DFT results

LiNiBeSi (space group F-43m) was studied in r2SCAN+rVV10, where its mean atomic volume equals 10.0 Å3/atom.
Within r2SCAN+rVV10, Be3MgSe4 (space group Pmn21, no. 31) is found to have a mean atomic volume of 19.1 Å3/atom.
Within DFT (r2SCAN), Na4MgHgF8 (space group F-43m) is found to have a mean atomic volume of 13.9 Å3/atom.
Within DFT (r2SCAN), CsSiBS4 (space group I-4, no. 82) is found to have a mean atomic volume of 26.5 Å3/atom.
Within DFT (r2SCAN), lanthanum(III) selenite (space group P-1, no. 2) is found to have a mean atomic volume of 15.9 Å3/atom. In experiments on La2(SeO3)3 (Pnma), the volume is 15.13 Å³/atom (300 K, diffraction).
Within r2SCAN+rVV10, antimony chloride oxide (space group R-3, no. 148) is found to have a mean atomic volume of 23.9 Å3/atom. Experiment gives SbOCl (P21/c) a volume of 22.66 Å³/atom (diffraction).
Within DFT (r2SCAN), In2Cu2Pd5 (space group Cmcm, no. 63) is found to have a mean atomic volume of 15.2 Å3/atom.
Hf2NH (space group P3m1, no. 156) was studied in DFT (r2SCAN), where its mean atomic volume equals 11.9 Å3/atom.
Within r2SCAN+rVV10, AgCuAsP3 (space group P21/c, no. 14) is found to have a mean atomic volume of 18.1 Å3/atom.
Within r2SCAN+U, HgNpO4 (space group Cmmm) is found to have a mean atomic volume of 15.6 Å3/atom.
Within r2SCAN+rVV10, LuTiN2 (space group P4/nmm) is found to have a mean atomic volume of 11.3 Å3/atom.
Al12Cu12Mg5 (space group I-43m, no. 217) was studied in DFT (r2SCAN), where its mean atomic volume equals 14.2 Å3/atom.
orthorhombic mercury monoxide was studied in r2SCAN+D4, where its mean atomic volume equals 16.4 Å3/atom. Experimentally, it has a volume of 16.07 Å³/atom (diffraction).
Within r2SCAN+rVV10, CoTb2GeO6 (space group P21/c, no. 14) is found to have a mean atomic volume of 11.0 Å3/atom.
AlBeB3O7 (space group P-43m, no. 215) was studied in DFT (r2SCAN), where its mean atomic volume equals 8.1 Å3/atom.
RhSm2Ca5 (space group C2/m, no. 12) was studied in DFT (r2SCAN), where its mean atomic volume equals 38.0 Å3/atom.
Sc4GeAs3 (space group Cmmm, no. 65) was studied in DFT (r2SCAN), where its mean atomic volume equals 20.6 Å3/atom.
Within hybrid DFT (HSE06), Ge7Se (space group Cmcm) is found to have a mean atomic volume of 24.0 Å3/atom.
TmNaO2 (space group R-3m, no. 166) was studied in DFT (r2SCAN), where its mean atomic volume equals 13.2 Å3/atom.
Within r2SCAN+rVV10, thallous hexafluorophosphate (space group Pa-3, no. 205) is found to have a mean atomic volume of 14.2 Å3/atom. Experiment gives TlPF6 (Pa-3) a volume of 15.64 Å³/atom (diffraction).
Rb6MnInO6 (space group P2/m) was studied in r2SCAN+U, where its mean atomic volume equals 22.1 Å3/atom.
TlGeAs (space group P-3m1, no. 164) was studied in r2SCAN+rVV10, where its mean atomic volume equals 25.5 Å3/atom.
Within r2SCAN+U, Mo2Al2BiSmO12 (space group P-3, no. 147) is found to have a mean atomic volume of 12.1 Å3/atom.
Within r2SCANh, La(N3)F2 (space group P21/m) is found to have a mean atomic volume of 16.1 Å3/atom.
Within HSE06+D3, BiKCs2 (space group P63/mmc, no. 194) is found to have a mean atomic volume of 48.7 Å3/atom.
MgNb2O4 (space group P63/mmc) was studied in DFT (r2SCAN), where its mean atomic volume equals 12.0 Å3/atom.
Pb4La4Ti7O24 (space group P1) was studied in r2SCANh, where its mean atomic volume equals 12.3 Å3/atom.
Ca4LaIr (space group I4/m) was studied in DFT (r2SCAN), where its mean atomic volume equals 37.8 Å3/atom.
Within DFT (r2SCAN), Re3AgBa6Li2N12 (space group P21/m, no. 11) is found to have a mean atomic volume of 17.6 Å3/atom.
ZnBaSi5 (space group Pnma, no. 62) was studied in DFT (r2SCAN), where its mean atomic volume equals 20.8 Å3/atom.
Within r2SCAN+U, MnPbGeO5 (space group Pbam, no. 55) is found to have a mean atomic volume of 11.8 Å3/atom.
CdPb2GeTe4 (space group R-3m, no. 166) was studied in r2SCAN+rVV10, where its mean atomic volume equals 30.4 Å3/atom.